According to PBE, YScAlN3 (P3m1, No. 156) has a mean electron mass of 0.29 electron masses.
At the LDA level, CuPt-ordered GaAlAs2 (R3m, No. 160) shows a volume of 23 Å³ per atom.
According to SevenNet-0 (machine-learned potential), RuPdNi2Si4 (Pm) has a shear modulus (Hill average) of 46.49 GPa and a Young's modulus (Hill average) of 127.2 GPa.
According to PBE, a 2D form of In2SeS (+2.4% biaxial strain in its plane) has an energy relative to the unstrained cell of 7.922 meV/atom and a mean in-plane stress, positive in tension of 1.483 N/m.
According to SevenNet-l3i5 (machine-learned potential), InAlO3 (R-3c, No. 167) has a volume of 10 Å³ per atom.
According to PET-OMAD-S+D3(BJ) (machine-learned potential), Mo4S7Se (Cm, No. 8) has a shear modulus (Hill average) of 49.52 GPa, a Young's modulus (Hill average) of 122.7 GPa and a Poisson's ratio (Hill average) of 0.239.
At the LDA level, orthorhombic NiGe (Pnma) shows a volume of 13 Å³ per atom. When NiGe (Pnma) is measured, the volume is 13.40 Å³/atom (diffraction).
According to HSE06@PBE, a 2D form of Zn2PBr (-0.75% uniaxial strain along a shortest lattice vector) has a theoretical smallest direct gap of 1.200 eV.
According to PBE, TaSiC2 (P3m1) (+1.5% uniaxial strain along [0001]) has a theoretical band gap of 0.0 eV.
According to PBE, CoBi2SnO6 (R3, No. 146) has a largest spin moment on one atom of 0.988 μB.
According to LAK, Au (Fm-3m) has an elastic constant C44 of 15.78 GPa, a Poisson's ratio (Hill average) of 0.445, a longitudinal speed of sound in a polycrystal of 2.614 km/s, a transverse speed of sound in a polycrystal of 0.826 km/s and an elastic Debye temperature of 104.5 K. Measurements on Au (Fm-3m) find a C44 of 42 GPa (fcc), a Poisson's ratio of 0.42 (fcc), a longitudinal speed of sound of 3.24 km/s (polycrystal, 295 K), a transverse speed of sound of 1220 m/s and a Debye temperature of 162 K (0 K, from elastic constants).
According to LDA, GaAl3N4 (Cm, No. 8) (-2.25% biaxial strain in the (001) plane) has a volume of 10 Å³ per atom.